* copper magnesium indium telluride (CuMg$_2$InTe$_4$) (I$\bar{4}$2m, tetragonal): r²SCAN volume 32.0 Å³ per atom
* ScGaN2 (P63mc): r²SCAN volume 11.7 Å³ per atom
* Ni3Si2 (Cmcm): r²SCAN volume 11.1 Å³ per atom
* LiHgPb2 (Pmma): r²SCAN volume 24.9 Å³ per atom
* chromium manganese boride (CrMn$_4$B$_3$) (I4/mcm, tetragonal): r²SCAN volume 9.3 Å³ per atom
* titanium tantalum boride (TiTaB$_4$) (Immm, orthorhombic): r²SCAN volume 8.8 Å³ per atom
* barium bismuth oxide (Ba$_3$Bi$_2$O$_7$) (I4/mmm, tetragonal): r²SCAN volume 17.7 Å³ per atom
* hexagonal dichromium nitride: PBEsol volume 9.3 Å³ per atom [experiment: volume = 9.97 Å³/atom (diffraction)]
* Ba2Fe2O5 (Ama2): HSE06 volume 15.0 Å³ per atom
* scandium zirconium nitride (ScZrN) (R3m, rhombohedral): r²SCAN volume 15.6 Å³ per atom
* MgPtMoO6 (I41/amd): r²SCAN volume 12.0 Å³ per atom
* Cs3FeI3Br2F (P1): r2SCAN+U volume 46.0 Å³ per atom
* InYBa3Sb4 (P63/mmc): r²SCAN volume 37.5 Å³ per atom
* Ti2NbAl2 (C2/m): r²SCAN volume 16.5 Å³ per atom
* NaLiCdGe (Pnma): r²SCAN volume 21.0 Å³ per atom
* nickel indium gallium oxide (Ni$_2$InGaO$_5$) (Cmcm, orthorhombic): r2SCAN+U volume 10.0 Å³ per atom
* copper oxide (Cu$_7$O$_3$) (R$\bar{3}$, rhombohedral): r²SCAN volume 12.4 Å³ per atom
* barium nickel telluride (BaNiTe$_3$) (P2$_1$/m, monoclinic): r²SCAN volume 32.1 Å³ per atom
* t-lithium manganese(III) oxide: r2SCAN+U volume 9.2 Å³ per atom [experiment: volume = 9.22 Å³/atom (diffraction)]
* titanyl nitrate (C2/c, monoclinic): r2SCAN+rVV10 volume 13.3 Å³ per atom
* intermetallic ZrNb$_2$Fe$_5$ (R3m, rhombohedral): r²SCAN volume 14.5 Å³ per atom
* (NO2)Zr6(SO4)5F15 (P1), no spin: r²SCAN volume 17.0 Å³ per atom
* PbTi$_8$HfSi$_2$C$_6$ (P3m1, trigonal): r²SCAN volume 12.9 Å³ per atom
* FeCoNiCuSr$_2$N$_4$ (P$\bar{1}$, triclinic): r²SCAN volume 14.9 Å³ per atom